Simulation summary

[r2SCAN+rVV10] MoF3 [#12]: net spin moment = 0.0 μ_B/atom
[r2SCAN meta-GGA] HfNb2CN2 [P-3m1]: net spin moment = 0.0 μ_B/atom
[r2SCAN meta-GGA] Ga4OSe5 [#1]: D_calc = 4.76 g/cm³, signed distance to the hull of all other phases (positive above) = 71 meV/atom, cohesive energy of the solid = 3.55 eV per atom
[r2SCANh] Mg2Ga2(CN2)5 [#1] (remark: without LO-TO splitting): highest Γ-point phonon frequency = 2216 1/cm
[r2SCAN+D4 with independent particles and HSE06's gap] GaGeSe [#166]: polarization anisotropy of the absorption onset = 0.95 eV, theoretical maximum solar cell efficiency for a film 500 nm thick = 25.7 %, independent-particle electronic dielectric constant = 9.14, linear absorption coefficient at a wavelength of 589 nm = 2.86 per μm
[r2SCAN+rVV10] ferroelectric NaNO2: volume = 13 Å3/atom; vs measured: volume = 13.83 Å³/atom (diffraction)
[HSE06 hybrid DFT] Si2BP [#122]: calculated Eg = 0.9 eV
[Boltzmann equation in r2SCAN] B2AsP [#122]: fractional contribution of intermode tunnelling to κph at T = 300 K from the phonon Boltzmann equation in r2SCAN = 0.09 %, max-to-min anisotropy ratio of the phonon thermal conductivity at 300 K from r²SCAN BTE calculations = 1.00, lowest directional κL at 300 K (r2SCAN, phonon BTE) = 262.76 W/m-K, average phonon broadening relative to mode frequency at 300 K from the BTE with the r2SCAN functional = 0.12 %, lattice thermal conductivity (κxx + κyy + κzz)/3 at 300 K (r2SCAN, BTE) = 262.93 W/m-K, average lattice thermal conductivity at 300 K for a grain size of 20 nm (r2SCAN) = 12.6 W/m-K
[r2SCAN with the coupling to phonons] Zr6AlO [#148]: Sommerfeld coefficient γ (r2SCAN, SOC-corrected where applicable) = 29.09 mJ/(mol K²)
[r2SCAN meta-GGA] TlCuHfS3 [#62], (100) surface: surface energy γ = 0.3 J m⁻²
[a photodiode's simulation (drift-diffusion, with HSE06's gap and AMSET on r2SCAN's bands)] Pd3P2Se6S2 [#164]: bandwidth-efficiency product = 0.00 GHz, quantum efficiency at a wavelength of 630 nm = 0.00 %
[r2SCAN meta-GGA] Hf4Ni4Ga2SbAs [#82]: maximum phonon frequency ω_max at the Gamma point (no NAC) = 258 1/cm
[GGA-PBEsol] Ca4ZrIr [#129], wavelength: 633, thickness: 10: volume-normalized absorption cross-section of a small spherical particle in water, averaged over λ = 400–700 nm = 37.2 μm² per μm³, volume-normalized absorption cross-section of a small spherical particle in water, averaged over λ = 700–1350 nm = 9.8 μm² per μm³, average interband ε2 from 800 to 2500 nm = 24.4
[r2SCAN meta-GGA] Mg4P6N12Te [I-43m]: D_calc = 3.24 g/cm³, signed distance to the hull of all other phases (positive above) = -91 meV/atom, cohesive energy of the solid = 4.73 eV per atom
[r2SCAN meta-GGA] Hf3TiNi4Ge4 [#121], (112) surface, non-spin-polarized: surface energy γ = 2.1 J m⁻²
[r2SCAN meta-GGA] ScNb5C6 [P-3m1]: volume = 11 Å3/atom
[r2SCAN meta-GGA] CaAs2O6 [#15], (11-1) surface: surface energy γ = 0.6 J m⁻²
[Boltzmann equation in the hybrid HSE06] CaNiCo2O6 [#12], temperature: 300: orientation-averaged phonon thermal conductivity at 300 K calculated with the HSE06 hybrid functional = 35.4 W/m-K, lattice thermal conductivity along the least conductive direction at 300 K (BTE, HSE06) = 8.37 W/m-K, κL anisotropy (max/min) at 300 K from the HSE06 phonon BTE = 6.30, average phonon broadening relative to mode frequency at 300 K from the BTE with the HSE06 hybrid functional = 0.50 %, coherence fraction κC/κL at 300 K (HSE06, BTE) = 1.00 %
[r2SCAN+rVV10] BiInS3 [Pnma]: calculated Eg = 1.7 eV; vs measured: BiInS3 (Pnma): band gap = 1.3 eV (film, 500 nm, optical absorption)
[rev-vdW-DF2] Sn4As3Te [#166]: volume = 26 Å3/atom
[r2SCAN meta-GGA] bcc Au: net spin moment = 0.0 μ_B/atom
[r2SCAN meta-GGA] TiTaN2 [P63/mmc], (20-21) surface: surface energy γ = 2.2 J m⁻²
[r2SCAN meta-GGA] Zn2AlPN4 [#82]: G = 116 GPa, E = 293 GPa
[r2SCAN meta-GGA] Sc2Ta2C3N [#139], (100) surface: surface energy γ = 1.6 J m⁻²
[r2SCAN meta-GGA] TaNb5InSb [#65]: volume = 19 Å3/atom
[r2SCAN meta-GGA] K3OsN3 [#176]: D_calc = 3.61 g/cm³, signed distance to the hull of all other phases (positive above) = 7 meV/atom, cohesive energy of the solid = 3.85 eV per atom
[GGA-PBEsol] MgPdSn [F-43m]: D_calc = 6.71 g/cm³, D(EF) = 0.43 per eV per atom
[r2SCAN meta-GGA] SiAsTe3 [#160]: G = 12 GPa, E = 31 GPa
[Meep, on r2SCAN with the gap of G₀W₀@r2SCAN] MgAu2O4 [#15], gap: G0W0, wavelength: 193, period: 100, width: 30, height: 150: wire-grid polarizer extinction ratio at 193 nm = 31.2 dB, WGP transmittance at 193 nm = 28 %
[GGA-PBEsol] Lu5Zr2TiN8 [C2/m]: D_calc = 10.44 g/cm³, signed distance to the hull of all other phases (positive above) = 37 meV/atom, D(EF) = 0.24 per eV per atom
[r2SCAN+rVV10] La6OsTe2 [P-62m]: net spin moment = 0.0 μ_B/atom
[r2SCAN+rVV10] HgGe3Si4As2 [#164]: calculated minimum direct energy gap = 0.74 eV